Simulation summary

| crystal | symmetry | system | theory | theoretical band gap [eV] | measured |
|---|---|---|---|---|---|
| TiTa3B4 | #25 | - | vdW-DF3-opt2 | 0.00 | - |
| InGa3P2Sb2 | Cmm2 | -3% uniaxial strain along [100] | DFT-PBEsol | 0.00 | - |
| Ga3AlP2SbAs | #1 | at 1 GPa | DFT-r2SCAN | 0.66 | - |
| Re2AlGaSi2 | #99 | - | DFT-PBEsol | 0.25 | - |
| MgV2O2F8 | C2/m | at 1 GPa | DFT-HSE06 | 5.20 | - |
| WAlO4 | #12 | - | DFT (LDA) | 1.04 | - |
| Lu2CCl2 | R-3m | +2% uniaxial strain along [1-100], other dimensions held | TASK | 1.69 | - |
| IrNi4 | I4/mmm | - | DFT-HSE06 | 0.00 | - |
| NbCo4Al | F-43m | - | DFT (LDA) | 0.00 | - |
| Ga4Al3In3P4Sb6 | Cm | - | DFT-HSE06 | 0.64 | - |
| Pb2Te5 | #12 | - | DFT-HSE06 | 0.84 | - |
| Rb2LiAlH6 | Fm-3m | - | DSH | 4.42 | - |
| Mg3La2O6 | #160 | - | evGW@r2SCAN | 3.55 | - |
| BaPbTi2O6 | #38 | +2.4% uniaxial strain along [010] | HSE03 | 3.52 | - |
| Ga7P6Sb | #160 | - | DFT-r2SCAN | 0.22 | - |
| Hf4Fe3Co | #123 | - | HSE12s | 0.00 | - |
| MnTaMoIr | F-43m | - | WC | 0.00 | - |
| Pt2Co3Si4 | #156 | - | HISS | 0.00 | - |
| Cs3RhF6 | C2/m | - | DFT-HSE06 | 4.67 | - |
| LuCoGa5 | P4/mmm | +1.6% uniaxial strain along [110] | BLYP | 0.00 | unstrained LuCoGa5 (P4/mmm): band gap 0 eV (a metal, no gap) |
| BaNi4O8 | #166 | - | SCAN | 0.00 | - |
| Sr6N2BiP | #225 | - | DFT-HSE06 | 1.14 | - |
| C4H6N4O3Se2 | #2 | -1.6% biaxial strain in the (100) plane | HSE06+D3(BJ) | 4.26 | - |
| BeHgPbSe4 | #40 | - | DFT-r2SCAN | 0.00 | - |